First-principles data

| formula | symmetry | system | observed | functional | average volume per atom [Å3/atom] |
|---|---|---|---|---|---|
| trigonal Ta2CN | P3m1 | (0001) in-plane biaxial strain of -1% | - | DFT (r2SCAN) | 13.3 |
| hexagonal La2O3 | P-3m1 | (0001) in-plane biaxial strain of -2% | unstrained La2O3 (Ia-3): volume = 18.62 Å³/atom (diffraction) | PET-MAD-S 1.6+D3(BJ) (machine-learned potential) | 15.8 |
| InAlN2 | P3m1 | - | - | DFT (PBE) | 13.3 |
| cubic Li2LaCd | Fm-3m | - | - | RPBE+D3 | 24.2 |